Calculated properties

SevenNet-l3i5 (machine-learned potential) gives SrCaTi₂O₆ in Cmmm, orthorhombic (biaxial ε∥ = +2%, (001) plane) an E_strained − E_unstrained of 8.540 meV per atom and an average in-plane normal stress (+ tensile, − compressive) of 5.642 GPa. DFT (LDA) gives H2TaBiS6 in R3 a V/N of 16.8 Å3/atom. optB86b-vdW gives GeSi₂ in C2/m, monoclinic (uniaxial [100] strain of +2.4%) a V/N of 21.7 Å3/atom. B3LYP gives zinc-blende AlP in F-43m a calculated band gap Eg of 3.01 eV. When it is measured, the band gap is 2.45 eV (300 K, indirect absorption edge). PET-OMAD-S (machine-learned potential) predicts that GeSi5N8 in Pm (-1.5% biaxial strain in the (001) plane) has an E_strained − E_unstrained of 6.478 meV per atom and an average in-plane normal stress (+ tensile, − compressive) of -6.501 GPa. DFT-PBEsol gives SrBaTi₂O₆ in P4/mmm, tetragonal (biaxial ε∥ = +2%, (001) plane) an electron band mass of 0.58 mₑ. SevenNet-l3i5 (machine-learned potential) gives CdAlTlTe₄ in I4̄, tetragonal an incompressibility of 23 GPa. PBE+U predicts that Mn3NiSiO7 in P63 has a maximum local spin moment of 4.300 Bohr magnetons. DFT (LDA) gives Ti₂CS₂ in I4/mmm, tetragonal (biaxial ε∥ = -1%, (001) plane) (remark: doubtful) a density of states within about 0.2 eV of the Fermi energy of 0.265 states/eV per atom. DFT (LDA) gives La₂RuAlO₆ in P4/mmm, tetragonal (under an applied pressure of 12 GPa) a V/N of 10.6 Å3/atom. DFT-PBEsol predicts that BeZn₂S₂Se in P3m1, trigonal has a calculated minimum vertical band gap of 1.946 eV. DFT-PBE predicts that CdCuCo4O8 in F-43m has a maximum local spin moment of 0.168 Bohr magnetons. DFT-PBEsol predicts that rhombohedral Ba₂BiTaO₆ has an E_form of -2.63 eV atom⁻¹. optB88-vdW gives a 2D slab of InAl₂GaSe₆ (in-plane strain: +3.6%, biaxial) an electron band mass of 0.21 mₑ. HSE06@PBE predicts that Cd₂ZnSe₃ in I4̄m2, tetragonal (biaxial ε∥ = +3%, (001) plane) has a calculated band gap Eg of 1.44 eV. Experiment gives unstrained Cd2ZnSe3 (alloy, P63mc) a band gap of 1.99 eV (295 K, photoluminescence). r2SCAN+rVV10 gives AlGaNAs in Pm, monoclinic (remark: doubtful: it includes the strain energy of another functional's geometry) an E_rel (reference: Cm ordering, 67% unlike pairs) of -33.13 meV per atom. DFT-PBEsol gives La₃ScO₆ in P3m1, trigonal an electron band mass of 1.42 mₑ. DFT-PBEsol predicts that Ni2ZnGe in Fm-3m has an incompressibility of 175 GPa. DFT-PBEsol predicts that Pb₂SnTiO₆ in P4mm, tetragonal (remark: without LO-TO splitting) has a highest phonon wavenumber at q = 0 (without LO–TO splitting) of 750 1/cm. DFT (LDA) predicts that SnZnTe₂ in R3m, rhombohedral has a hole effective mass (harmonic mean over directions) of 0.264 mₑ. hybrid DFT (HSE06) predicts that a 2D slab of zirconium silicon telluride (ZrSiTe) has a calculated band gap Eg of 0.00 eV. DFT-PBEsol gives AlZr₂NbO₈ in I4̄, tetragonal (uniaxial [001] strain of -2%) an electron band mass of 1.30 mₑ. PET-OMat-S+D3(BJ) (machine-learned potential) predicts that a 2D slab of tungsten(IV) sulfide (WS₂) (in-plane strain: +3%, biaxial) (remark: without LO-TO splitting) has a highest phonon wavenumber at q = 0 (without LO–TO splitting) of 419 1/cm. DFT (LDA) predicts that Nb₃WO₈ in Cmmm, orthorhombic has a density of states within about 0.4 eV of the Fermi energy of 0.453 states/eV per atom.